trigonal ordered AlAs0.5Sb0.5 (space group P3m1), +2% [1-100] uniaxial strain
functional: PBEsol0
theoretical lowest direct bandgap: 1.584 eV

wurtzite ZnTe, external pressure of 2 GPa
functional: GGA-PBEsol
cell volume per atom: 26.9 Å3/atom
experiment: ZnTe (P63mc) at ambient pressure: volume 27.59 Å³/atom (diffraction)

CsNiCl3-type CsCdBr3
functional: PBE+D3(BJ)
me*: 0.33 m_e

fcc Ag
functional: revPBE
bulk modulus: 74 GPa
experiment: bulk modulus 105 GPa